Computed values

crystal & space group & functional & remark & theoretical band-gap energy [eV] & measured \\
\hline
Ho-Mg-Au compound HoMgAu & P-62m, No. 189 & DFT-r2SCAN & 4f levels left out & 0.00 & - \\
K$_{2}$PtH$_{6}$ (potassium platinum hydride) & Fm-3m, No. 225 & DFT-r2SCAN & - & 4.36 & - \\
tetragonal Pb$_{2}$CsCl$_{5}$ & - & DD-RSH-CAM with spin-orbit coupling & - & 5.19 & optical gap = 4.27 eV (tetragonal layered, optical absorption) \\
Th-Hg compound ThHg & P4/mmm, No. 123 & DFT-r2SCAN & - & 0.00 & - \\
Rb$_{2}$PdC$_{2}$ (rubidium palladium carbide) & P-3m1, No. 164 & DFT-HSE06 & - & 2.42 & optical gap = 2.77 eV (at the absorption edge's inflection point, at an unstated temperature, by diffuse reflectance, on a powder) \\
ordered Hg$_{0.25}$Zn$_{0.75}$O & C2/c, No. 15 & DFT-HSE06 & - & 2.32 & - \\
CaCdB8O14 & Pm & DFT-HSE06 & - & 5.29 & - \\
Ra$_{2}$SrI$_{6}$ (radium strontium iodide) & P-3m1, No. 164 & DFT-HSE06 & - & 4.40 & - \\
HgTl$_{2}$GeS$_{4}$ & I-42m, No. 121 & DFT-HSE06 & - & 1.65 & - \\
PbYCuSe$_{3}$ (lead yttrium copper selenide) & Cmcm, No. 63 & DFT-HSE06 & - & 2.03 & - \\
Rb$_{3}$Au$_{3}$As$_{2}$ (rubidium gold arsenide) & R-3m, No. 166 & an optimally tuned hybrid with spin-orbit coupling & - & 1.83 & - \\
Tl$_{3}$HgBr$_{5}$ (thallium mercury bromide) & P4/mmm, No. 123 & DFT-HSE06 & - & 2.35 & - \\
RbClO4 & Pnma & DFT-HSE06 & - & 7.73 & - \\
BiNiNbO$_{5}$ (bismuth nickel niobium oxide) & Pm, No. 6 & DFT-HSE06 & - & 2.82 & - \\
RbAgO2 & Cmcm & DFT-HSE06 & - & 2.75 & - \\
CdZn2TeO6 & R3 & G0W0 with spin-orbit coupling & - & 3.21 & - \\
AgBr (silver bromide) & P4/nmm, No. 129 & HSE06 with spin-orbit coupling & - & 2.00 & AgBr (rock-salt, Fm-3m): band gap = 2.7 eV \\
TlYO2 & P63/mmc & DFT-HSE06 & - & 2.33 & - \\
κ-Al$_{2}$O$_{3}$ & - & DD-r²SCANH & - & 9.08 & Al2O3 (α (corundum), R-3c): band gap = 9.0 eV (approximate value) \\
K-Mn-Bi compound KMnBi & P4/nmm, No. 129 & DFT-HSE06 & - & 1.20 & - \\
ScOs2Sb & Fm-3m & r²SCAN+rVV10 & - & 0.00 & - \\
β-ThSi$_{2}$ & - & r²SCAN+rVV10 & - & 0.00 & band gap = 0 eV (β, a metal, no gap) \\
TlSbSe$_{2}$ & C2/c, No. 15 & DFT-HSE06 & - & 1.25 & TlSbSe2 (monoclinic, P21): band gap = 0.82 eV (single crystal) \\
LiCuO (lithium copper oxide) & F-43m, No. 216 & DFT-HSE06 & - & 0.40 & - \\